formula, symmetry, case, functional, calculated VBM–CBM gap [eV], observed
Heusler AuCuZn2, "Fm-3m, No. 225", -, SCAN, 0.0, -
trigonal Hg6SSe4Te, "P3m1, No. 156", -, HSE03, 0.0, -
triclinic sodium manganese dioxide, "P-1, No. 2", -, r²SCANh, 3.4, -
epsilon-InSe, P-6m2, "+2% biaxial strain in the (0001) plane, other dimensions held", B3PW91, 1.0, "unstrained InSe (P-6m2): band gap 1.31 eV (4 K, near-band-edge photoluminescence peak)"